compound	space group	case	functional	remark	result	experiment
GeSiCSn	R3m	neutral Ge_i, 28-atom host supercell	GGA-PBEsol	-	largest displacement of a host atom 0.850 angstrom	-
In2Ga3P2Sb3	Imm2	-	PET-MAD-S 1.6 (machine-learned potential)	-	ΔE_mix vs. Imm2 In5P2Sb3 and Imm2 Ga5P2Sb3 -3.103 meV atom⁻¹	-
Mn2SbPSe6	R3	sheet, number of layers: 2	rVV10	-	calculated band-gap energy 0.00 eV	-
Nb2W2S5Se3	P3m1	As_S (site 1 of 5), on 1 of 15 sublattice sites	PBE+D3(BJ)	-	density of states within about 0.4 eV of the Fermi energy 0.393 states/eV per atom	-
LaYCl6	P-6	-	r²SCAN	doubtful	harmonic mean of the directional hole effective masses 1.808 m_0	-
ordered In0.5Ga0.5Se	P6_3mc	sheet, 1 monolayer	LDA+SOC	doubtful	CBM depth below vacuum 4.82 eV	-
TiSi (titanium monosilicide)	Cmmm	(100) surface, film 7.2 angstroms in thickness	GGA-PBE	doubtful: it includes the strain energy of another functional's geometry	surface formation energy 1.45 J m-2	-
Ruddlesden-Popper Ba2PbO4	I4/mmm	(001) surface, 19.9 Å film	PBE0@PBE	-	calculated band-gap energy 3.14 eV	bulk Ba2PbO4 (I4/mmm): band gap = 1.45 eV (powder, diffuse reflectance)
C	Fmmm	sheet, 3 layers	r2SCAN+rVV10	-	average nearest-neighbor distance ⟨dNN⟩ 1.417 angstrom; thickness d from the bottommost to the topmost atom 6.750 angstrom; average interlayer distance d 3.375 angstrom	-
W4S3O5	-	neutral S vacancy (site 1 of 2) in a sheet, 36-atom cell	r²SCAN	doubtful	CBM depth below vacuum 4.44 eV	-
ordered In0.8Ga0.2Te	R-3m	-	SevenNet-0 (machine-learned potential)	-	isotropic shear modulus μ (Hill approximation) 13.32 GPa; Young's modulus (Voigt–Reuss–Hill average) 35.15 GPa; elastic modulus C11 48.08 GPa; elastic modulus C12 22.22 GPa; elastic modulus C13 27.14 GPa; elastic modulus C33 43.38 GPa	-
Sc4Sb3AsSe8Te4	R3m	-	LDA	-	formation energy -0.82 eV/atom	-
ordered Hf0.25Zr0.75N	I4/mmm	neutral C_i, 32-atom host supercell	GGA-PBE	-	largest displacement of a host atom 1.406 angstrom	-
HfSiO4 (hafnium orthosilicate)	P-42_1m	(100) surface, film 6.7 angstroms in thickness	revTPSS	-	E_vac − E_VBM 7.79 eV	-
hexagonal molybdenum monophosphide	-	(11-20) surface, film 8.0 angstroms in thickness	LDA	-	average nearest-neighbor distance ⟨dNN⟩ 2.391 angstrom; film thickness t from the outermost nuclear positions 6.595 angstrom; minimum interatomic distance 2.360 angstrom	-
BaSrSbVO6	Pm	-	GGA-PBEsol	-	average volume per atom 16.4 Å3/atom	-
ordered Ga0.2Al0.8P	Cm	neutral P_Al (site 2 of 4), 30-site supercell, all Δμ = 0 relative to the elemental phases	LDA	doubtful: it includes the strain energy of another functional's geometry	defect formation enthalpy ΔHf 2.97 eV	-
GeS (germanium(II) sulfide)	-	Sb_Ge in a sheet, 5.56% Sb doping	GGA-PBEsol	-	thickness d from the bottommost to the topmost atom 2.570 angstrom; average of the 3 shortest interatomic distances from the doping site 2.593 angstrom; relative change in area per atom 1.486 %	-
Ta2MoCo	Fm-3m	(110) surface, film 6.7 angstroms in thickness	rev-vdW-DF2	doubtful: it includes the strain energy of another functional's geometry	surface formation energy 2.82 J m-2	-
Fe3Co	Cmmm	(010) surface, film 4.0 angstroms in thickness	SevenNet-0 (machine-learned potential)	-	surface formation energy 1.59 J m-2	-
Li2CdZnP2	R3m	(11-20) surface, film 4.2 angstroms in thickness	GGA-PBE	-	CBM depth below vacuum 2.78 eV	-
NaCl-type tin(II) selenide	-	Ga_Sn, on 1 of 16 sublattice sites	GGA-PBE	doubtful: it includes the strain energy of another functional's geometry	substitutional energy 0.27 eV	-
Y2InN3	Immm	neutral V_Y, 30-atom host supercell	GGA-PBE	-	largest on-site spin moment 0.212 μB	-
BiSbBr6	C2	-	GGA-PBE	doubtful: it includes the strain energy of another functional's geometry	formation energy -0.79 eV/atom	-